According to optB86b-vdW+U, Gd3CoSn in Pm-3m, No. 221 has an atomic volume of 27 A^3/atom. According to DFT (r2SCAN), MgBeGe2AsP3 in P1, No. 1 has an atomic volume of 20 A^3/atom. At the DFT (PBEsol) level, BaSO4 in Cmcm shows an atomic volume of 17 A^3/atom. As measured, BaSO4 (Pnma) has a volume of 14.45 Å³/atom (diffraction). According to SOGGA, anatase (titania) has an atomic volume of 11 A^3/atom. Experimentally, it has a volume of 11.17 Å³/atom (diffraction). At the hybrid DFT (HSE06) level, Mn4Zn3GaPb4 in Amm2 (remark: not the ground state) shows an atomic volume of 21 A^3/atom. At the HSE12+SOC level, Ba2IrO4 in I4/mmm, No. 139 (+1% biaxial strain in the (110) plane) shows an atomic volume of 15 A^3/atom. At the PET-OMAD-S+D3(BJ) (machine-learned potential) level, GaAl5Sb6 in P-4m2, No. 115 shows an atomic volume of 28 A^3/atom. According to DFT (LDA), PbGe3Si6 in Imm2, No. 44 has an atomic volume of 22 A^3/atom. At the DFT (r2SCAN) level, potassium hydride (KH) in R3m, No. 160 shows an atomic volume of 22 A^3/atom. When KH (Fm-3m) is measured, the volume is 23.15 Å³/atom (diffraction). According to MACE-MPA-0+D3(BJ) (machine-learned potential), RbNa2SbO4 in I-42m, No. 121 (+2% biaxial strain in the (001) plane) has an atomic volume of 17 A^3/atom. At the r2SCAN+D3(BJ) level, SbPS in P1, No. 1 shows an atomic volume of 26 A^3/atom. According to MACE-MPA-0 (machine-learned potential), Ti3Mg5 in Pmmm, No. 47 has an atomic volume of 20 A^3/atom. According to Hartree-Fock, cubic zirconium(IV) nitride (+1% biaxial strain in the (001) plane) has an atomic volume of 12 A^3/atom. As measured, unstrained Zr3N4 (I-43d) has a volume of 10.94 Å³/atom (diffraction). According to HSE06+D3(BJ), ordered PtZr0.5Ti0.5S2Se2 in C2/m, No. 12 has an atomic volume of 20 A^3/atom. According to GAM, barium disulfide (BaS2) in Immm, No. 71 (+1.2% biaxial strain in the (010) plane) has an atomic volume of 32 A^3/atom. Experiment gives unstrained BaS2 (C2/c) a volume of 29.04 Å³/atom (diffraction). At the PET-OMat-S (machine-learned potential) level, NaMgAs in P4/nmm, No. 129 shows an atomic volume of 23 A^3/atom. In the lab, it shows a volume of 23.26 Å³/atom (diffraction).